1. Na3LiS4 in P-6m2, no. 187, uniaxial strain ε = -1% along [0001]: PBEsol calculated band gap 1.14 eV
2. Mg3Zn2O5 in I4/mmm, at 20 GPa: WC calculated smallest direct gap 3.657 eV
3. magnesium manganese silicate olivine: PBE+U net moment 0.00 μB per atom
4. Cs2PbSe3 in C2/m, no. 12: HSE06@PBE calculated smallest direct gap 1.701 eV
5. Ag2In2SSe3 in C2, no. 5: MACE-MPA-0 (machine-learned potential) lowest optical phonon at the zone centre (negative if imaginary) 29.23 cm⁻¹
6. CoCuIn in P3m1, no. 156: PBEsol net moment 0.30 μB per atom
7. SiC in Pnnm: revPBE+D3(BJ) calculated band gap 0.25 eV [experimental value: SiC (4H, P63mc): band gap = 3.26 eV (indirect)]
8. SiGe in Pmna, no. 53, (001) plane strained biaxially by -3%, remaining dimensions unchanged: Tersoff (force field) energy relative to the unstrained cell 25.45 meV/atom, mean in-plane stress, positive in tension -6.806 GPa
9. ruthenium in Fm-3m, no. 225: PBE bulk modulus 309 GPa [experimental value: Ru (P63/mmc): bulk modulus = 321 GPa]
10. In4BP4As in Imm2: MACE-MPA-0 (machine-learned potential) lowest optical phonon at the zone centre (negative if imaginary) 35.22 cm⁻¹
11. tetragonal Ruddlesden-Popper Sr3Hf2O7, under an applied pressure of 5 GPa: PBE volume 14.4 Å³ per atom
12. spinel zinc gallate in Fd-3m, no. 227: PBEsol (remark: doubtful: it includes the strain energy of another functional's geometry) energy of formation -1.88 eV per atom
13. HfZrTiN3 in P3m1, no. 156, uniaxial strain ε = +0.8% along [11-20]: PBEsol density of states within about 0.2 eV of the Fermi level 0.342 states/eV per atom, energy relative to the unstrained cell 0.761 meV/atom, uniaxial stress, positive in tension 3.031 GPa
14. Ni4B3 in C2/c, -1% biaxial strain in the (100) plane: PBE volume 8.4 Å³ per atom [experimental value: unstrained Ni4B3 (C2/c): volume = 8.52 Å³/atom (diffraction)]
15. ZrSnSe4, two-dimensional crystal, isotropic in-plane strain of -2.4%: PET-OMat-S (machine-learned potential) lowest optical phonon at the zone centre (negative if imaginary) 15.71 cm⁻¹
16. monoclinic rubidium dihydrogen phosphate in P21/c, no. 14: PBE volume 14.2 Å³ per atom [experimental value: volume = 13.69 Å³/atom (diffraction)]